r2SCAN run on trigonal lead samarium gallium oxide PbSm₃Ga₅O₁₄ (P3) finished: shear modulus = 43 GPa, Young's modulus = 117 GPa
r2SCAN run on fluorite ThO₂ finished: shear modulus = 94 GPa, Young's modulus = 244 GPa [expt.: shear modulus = 100 GPa (fluorite), Young's modulus = 240 GPa (ceramic, 99.5% pure, not fully dense (9.25 g/cm3))]
r2SCAN run on tetragonal MoSiP (P4/nmm) finished: shear modulus = 95.9 GPa, Young's modulus = 246 GPa
r2SCAN run on tetragonal rubidium indium oxide RbInO₂ (I4̄2d) finished: shear modulus = 15.4 GPa, Young's modulus = 41.7 GPa
r2SCAN run on orthorhombic Ca₃AsN finished: shear modulus = 50 GPa, Young's modulus = 119 GPa
r2SCAN run on β-PbLi finished: shear modulus = 11 GPa, Young's modulus = 29 GPa
PBEsol run on WNiIr2 (Cmcm) finished: shear modulus = 134 GPa, Young's modulus = 355 GPa
r2SCAN run on BiO2 (C2/c) finished: shear modulus = 46 GPa, Young's modulus = 115 GPa
r2SCAN run on monoclinic RbHClF (Cm) finished: shear modulus = 4.5 GPa, Young's modulus = 12.1 GPa
r2SCAN run on tetragonal thorium boride ThB₄ (P4/mbm) finished: shear modulus = 186.4 GPa, Young's modulus = 429 GPa [expt.: Young's modulus = 148 GPa (ThB4 type)]
r2SCAN run on tetragonal Y-Cu-Al compound YCu₄Al₈ (I4/mmm) finished: shear modulus = 73 GPa, Young's modulus = 180 GPa
r2SCAN+rVV10 run on monoclinic In₅LuP₆S₂₄ (C2), nonmagnetic calculation finished: shear modulus = 13.2 GPa, Young's modulus = 34 GPa
r2SCAN run on NaLi2TaS4 (I-42m) finished: shear modulus = 9.4 GPa, Young's modulus = 25.4 GPa
r2SCAN run on cubic Ti₃Sr₂Ba₂GeO₁₂ (Pn3̄m) finished: shear modulus = 106 GPa, Young's modulus = 260 GPa
r2SCAN+U run on monoclinic calcium magnesium molybdenum oxide Ca₂MgMoO₆ (P2₁/c) finished: shear modulus = 85 GPa, Young's modulus = 215 GPa
r2SCAN run on cubic yttrium rhodium carbide YRh₃C (Pm3̄m) finished: shear modulus = 82 GPa, Young's modulus = 218 GPa
r2SCAN+U run on rhombohedral magnesium molybdenum oxide Mg₃MoO₆ (R3̄) finished: shear modulus = 72 GPa, Young's modulus = 185 GPa
r2SCAN+U run on La2CoGaO6 (R-3) finished: shear modulus = 73 GPa, Young's modulus = 195 GPa
r2SCAN+rVV10 run on B1 CsCl finished: shear modulus = 6 GPa, Young's modulus = 17 GPa [expt.: CsCl (CsCl structure, Pm-3m): Young's modulus = 25.17 GPa (polycrystal, 298 K, Voigt-Reuss-Hill average of single-crystal constants, from single-crystal elastic constants); CsCl (CsCl type, Pm-3m): shear modulus = 10.14 GPa (286 K, Hill average from single-crystal constants, ultrasonic pulse)]
r2SCAN run on hexagonal strontium copper arsenide SrCuAs (P6₃/mmc) finished: shear modulus = 47 GPa, Young's modulus = 112 GPa
r2SCAN run on tetragonal strontium nickel silicide SrNiSi₃ (I4mm) finished: shear modulus = 63 GPa, Young's modulus = 155 GPa
r2SCAN+rVV10 run on KBa4Ta3S12 (P1) finished: shear modulus = 9 GPa, Young's modulus = 24 GPa
r2SCAN+rVV10 run on tetragonal OsCs₂ONI₅ (I4mm) finished: shear modulus = 6.1 GPa, Young's modulus = 15.6 GPa
r2SCAN run on cubic AlSb finished: shear modulus = 33 GPa, Young's modulus = 82 GPa [expt.: shear modulus = 31.9 GPa, Young's modulus = 79.4 GPa (zincblende, isotropic polycrystal average)]
r2SCAN run on La3Cu4P4O2 (I4/mmm) finished: shear modulus = 50 GPa, Young's modulus = 127 GPa
r2SCAN run on rhombohedral thallium thulium uranium oxide Tl₃TmU₃O₁₂ (R3̄m) finished: shear modulus = 61 GPa, Young's modulus = 160 GPa